- intermetallic Ta7Li6 (space group R-3m, no. 166): r2SCAN meta-GGA V/N 16.1 Å3/atom
- C10H10Br6IN2P (space group C2/m, no. 12), P = 1 GPa: vdW-DF3-opt2 calculated minimum direct band gap 0.588 eV
- Cs3RhF6 (space group R-3): r2SCAN meta-GGA heat of formation -2.62 eV/atom
- magnesium cadmium zinc sulfide (MgCdZn2S4) (space group R3m, no. 160), biaxially strained by +1.5% in the (0001) plane, cell otherwise fixed: r2SCAN meta-GGA mean nearest-neighbour distance 2.396 Å, shortest Zn nearest-neighbour distance 2.341 Å, longest Zn bond length in the first coordination shell 2.416 Å
- indium gallium aluminum antimonide (InGa2AlSb4) (space group P-42m, no. 111): DFT (PBEsol) heat of formation -0.09 eV/atom
- LaRu2SiP (space group I4mm, no. 107): HSE06 hybrid DFT (remark: doubtful: it includes the strain energy of another functional's geometry) heat of formation -1.19 eV/atom
- Ga2Al2NP3 (space group P3m1): GFN1-xTB (tight binding) elastic tensor component C44 28.60 GPa, ν (Hill average) 0.294, theoretical Vickers hardness (Hv, empirical model) 5.288 GPa, longitudinal acoustic velocity (polycrystalline average) 6.159 km s⁻¹, polycrystalline transverse sound velocity 3.329 km s⁻¹, Debye temperature derived from elastic moduli 409.4 K
- VSiC2 (space group P3m1, no. 156): AM05 (remark: doubtful: it includes the strain energy of another functional's geometry) heat of formation 0.08 eV/atom
- C40 VSi2, +0.5% (11-20) biaxial strain: r2SCAN meta-GGA V/N 12.6 Å3/atom; vs experiment: unstrained VSi2 (P6422): volume 12.82 Å³/atom (diffraction)
- intermetallic PdAuAl2 (space group C2/m, no. 12): HSE06 hybrid DFT density of states within about 0.4 eV of the Fermi energy 0.279 states/eV per atom
- Ga2Al4P3As3 (space group Pm, no. 6), -1% (001) biaxial strain: r2SCAN meta-GGA electron effective mass 0.34 mₑ
- barium copper silicide (BaCu2Si) (space group Pmmn, no. 59): MACE-MPA-0 (machine-learned potential) (remark: without LO-TO splitting) top zone-centre optical mode 296 cm-1